Computed values

AuGaSSe in No. 156 by LDA -> average DOS within approximately ±0.2 eV of the Fermi level 0.210 states/eV per atom, Fermi-surface average of vF 3.081 10⁵ m/s
beta-tin Ge in No. 141 by PBE -> average DOS within approximately ±0.2 eV of the Fermi level 0.389 states/eV per atom, Fermi-surface average of vF 13.66 10⁵ m/s, G_VRH 33.68 GPa, VRH-averaged elastic modulus E 86.22 GPa, νH 0.280, polycrystalline P-wave velocity 4.250 km s⁻¹; vs lab value: Ge (Fd-3m): shear modulus = 54.5 GPa (isotropic aggregate from single-crystal data), Young's modulus = 130 GPa, Poisson's ratio = 0.28, longitudinal speed of sound = 5.41 km/s
BaPd2Sb2 in No. 123, biaxial ε∥ = +1%, (001) plane by LDA -> average DOS within approximately ±0.2 eV of the Fermi level 0.374 states/eV per atom
AgAl6AuLa2 in No. 99, uniaxial strain ∥ [010]: +2%, transverse dimensions constant by PBEsol -> average DOS within approximately ±0.2 eV of the Fermi level 0.265 states/eV per atom, energy difference ΔE with respect to the unstrained lattice 3.588 meV atom⁻¹, uniaxial stress (+ tensile, − compressive) 2.792 GPa
HfN2V in No. 187 by r²SCAN -> average DOS within approximately ±0.2 eV of the Fermi level 0.439 states/eV per atom, Fermi-surface average of vF 3.299 10⁵ m/s
Pt3PdGe2Si2 in Pm by MS2 -> average DOS within approximately ±0.2 eV of the Fermi level 0.246 states/eV per atom
alpha-Fe by WC -> average DOS within approximately ±0.2 eV of the Fermi level 0.944 states/eV per atom, Fermi-surface average of vF 4.191 10⁵ m/s, spin polarisation near the Fermi level 45.08 %, largest single-site spin moment (m_max) 2.158 μB; vs lab value: ordered moment = 2.2 μB (for Fe, neutron scattering)
CWZr in No. 156 by revPBE -> average DOS within approximately ±0.2 eV of the Fermi level 0.513 states/eV per atom, Fermi-surface average of vF 2.127 10⁵ m/s